Calculated properties

Calculations on trigonal PbMn$_{2}$Cl$_{6}$(11$\bar{2}$0) in P$\bar{3}$1m (9.7 Å film) with HISS (remark: doubtful: the result may have an error that comes from the set-up or the analysis) yield a maximum spin magnetic moment on a single atom of 4.643 Bohr magnetons.

Calculations on Lu2Hf4C3N3 in P2/m with SevenNet-l3i5 (machine-learned potential) yield an enthalpy of formation of -1.39 eV per atom.

With HSE06, we obtain for tetragonal HfPt$_{5}$Al in P4/mmm an electronic density of states near the Fermi level (within about 0.4 eV) of 0.238 states/eV per atom.

With r2SCAN, we obtain for a neutral Pt vacancy defect in orthorhombic Ti$_{3}$Pt$_{2}$PdZnIn$_{2}$ in Amm2 (27-atom cell, from the pure elements) a formation energy E$_{f}$ of 3.28 eV.

Calculations on monoclinic Sr$_{3}$Pd$_{2}$Sn$_{3}$(010) in C2/m (11.7 Å film) with PBEsol yield a work function of 3.64 eV.

Calculations on monoclinic SnGe$_{3}$(100) in C2 (16.7 Å film, hydrogen-capped) with HISS (remark: doubtful: this k-mesh is coarse for a metal) yield a VBM depth below vacuum of 4.77 eV.

With optB88-vdW, we obtain for Si8GeCSn6 in Cm (remark: doubtful: it includes the strain energy of another functional's geometry) an enthalpy of formation of 0.29 eV per atom.

With PET-MAD-S 1.6 (machine-learned potential), we obtain for orthorhombic Pb$_{4}$Si$_{4}$Ge$_{3}$C$_{5}$ in Imm2 an enthalpy of formation of 0.57 eV per atom.

With HSE06, we obtain for tetragonal Zr$_{2}$RuGe$_{2}$(100) in P4/mbm (16.1 Å film) a computed bandgap of 0.00 eV.

With rev-vdW-DF2, we obtain for rhombohedral sodium azide(10$\bar{1}$0) in R$\bar{3}$m (5.3 Å film) a VBM depth below vacuum of 4.27 eV.

Calculations on monoclinic Ge$_{8}$S$_{3}$Se$_{4}$Te in Cm with PBEsol yield a unit-cell edge length a of 6.745 Å, a lattice constant b of 3.894 Å and a lattice parameter c of 26.22 Å.

With SevenNet-l3i5 (machine-learned potential), we obtain for La substituting for Y in Y2Rh2In in C2/m (1 in 12) a substitution energy of 0.23 eV.

Calculations on the (010) surface of Ag2AlTe3 in Cc (19.9 Å film) with r2SCAN yield a work function of 5.56 eV.

With PBEsol, we obtain for tetragonal Ta$_{2}$MnCo in P4/mmm an electronic density of states near the Fermi level (within about 0.4 eV) of 0.780 states/eV per atom, a DOS spin polarization near E$_{F}$ of 4.89 % and a maximum spin magnetic moment on a single atom of 1.246 Bohr magnetons.

Calculations on monoclinic La$_{4}$N$_{2}$O$_{3}$(010) in C2/m (7.3 Å film) with r2SCAN+rVV10 yield a computed direct band gap of 1.728 eV.

Calculations on a neutral Al vacancy defect (next to 4 Ag, 6 Al and 2 Cu) in monoclinic Ag$_{3}$Cu$_{2}$Al$_{5}$ in Cm (30-atom cell) with PBEsol yield an electronic density of states near the Fermi level (within about 0.4 eV) of 0.246 states/eV per atom.

Calculations on Te substituting for S (site 2 of 3) in orthorhombic MgCu$_{2}$SiS$_{4}$ in Pmn2$_{1}$ (1 in 16) with TM yield a computed maximum gap around the Fermi energy of 1.554 eV and a computed energy of the lowest unoccupied state relative to the highest occupied state of 1.554 eV. Experimentally, undoped MgCu2SiS4 (Pmn21) has a band gap of 3.2 eV (powder, UV/Vis/NIR diffuse reflectance).

Calculations on orthorhombic TiMo$_{3}$S$_{6}$Se$_{2}$ in Pmm2 with rev-vdW-DF2 yield an electronic density of states near the Fermi level (within about 0.4 eV) of 0.380 states/eV per atom.

Calculations on cubic Hf$_{2}$MoPd(110) in Fm$\bar{3}$m (6.9 Å film) with r2SCAN yield a mean nearest-neighbor separation of 2.788 Å, a vertical distance between the film's topmost and bottommost nuclei of 4.545 Å and a minimum interatomic distance of 2.772 Å.

Calculations on the (110) surface of PbSn2SSe2 in I4/mmm (11.8 Å film) with HSE06 yield a computed direct band gap of 0.925 eV.

With r2SCAN, we obtain for monoclinic PdAgF$_{4}$ in P2$_{1}$/c an electronic density of states near the Fermi level (within about 0.4 eV) of 0.355 states/eV per atom.

Calculations on monoclinic FrCdI$_{3}$(001) in C2/m (18.2 Å film) with r2SCAN+D3(BJ)-ATM yield a conduction band minimum below the vacuum level of 2.67 eV.

With PBEsol, we obtain for rhombohedral V$_{3}$W$_{3}$Ge$_{2}$(10$\bar{1}$0) in R32 (3.9 Å film) a work function of 4.33 eV.

With BEEF-vdW, we obtain for tetragonal TaNb$_{5}$Co$_{4}$Cu$_{2}$ in I4/mmm an electronic density of states near the Fermi level (within about 0.4 eV) of 1.053 states/eV per atom.

With LDA, we obtain for monoclinic Mg$_{8}$In$_{3}$(100) in C2/m (9.6 Å film) (remark: doubtful: it includes the strain energy of another functional's geometry) a surface energy σ of 0.84 J/m^2.

With PBEsol, we obtain for tetragonal YIr$_{4}$Ge$_{6}$ in I$\bar{4}$2m an electronic density of states near the Fermi level (within about 0.4 eV) of 0.313 states/eV per atom, a Voigt–Reuss–Hill shear modulus of 71.99 GPa, a Young's modulus E in the Hill approximation of 189.1 GPa, an elastic modulus C$_{11}$ of 290.3 GPa, an elastic modulus C$_{12}$ of 98.64 GPa and an elastic modulus C$_{13}$ of 109.3 GPa.

With r2SCAN, we obtain for a neutral Y interstitial in Y2Ge3 in Immm (25-atom cell, Y-rich) (remark: doubtful: it includes the strain energy of another functional's geometry) a formation energy E$_{f}$ of 2.01 eV.

Calculations on Al substituting for Hg in Ag2HgSiSe2Te2 in C2 (1 in 4) with B1WC (remark: doubtful) yield a net spin magnetisation per cell of 0.500 Bohr magnetons and a maximum spin magnetic moment on a single atom of 0.046 Bohr magnetons.

With HSEsol, we obtain for tetragonal Ca$_{4}$Sn$_{2}$N(001) in I4$_{1}$/amd (21.5 Å film) a work function of 3.84 eV.

With r2SCAN, we obtain for a neutral Ga vacancy defect (site 5 of 5) in trigonal InGa$_{5}$PSb$_{5}$ in P3m1 (36-atom cell) (remark: doubtful: the moment doesn't fit the electron count, so bands are partly filled on this k-mesh) a net spin magnetisation per cell of 0.769 Bohr magnetons and a maximum spin magnetic moment on a single atom of 0.099 Bohr magnetons.

With r2SCAN, we obtain for K substituting for Cs in Cs2SnF6 in Fm-3m (12.5% K) a computed maximum gap around the Fermi energy of 6.750 eV and a computed energy of the lowest unoccupied state relative to the highest occupied state of 6.750 eV.

Calculations on Fe substituting for Pt (next to 3 Ca, 3 In, 1 La and 4 Pt) in hexagonal CaLaPt$_{4}$In$_{2}$ in P$\bar{6}$m2 (1 in 16) with PBEsol+SOC yield an electronic density of states near the Fermi level (within about 0.4 eV) of 0.538 states/eV per atom, a maximum spin magnetic moment on a single atom of 2.706 Bohr magnetons and a largest orbital moment magnitude on any atom of 0.097 Bohr magnetons.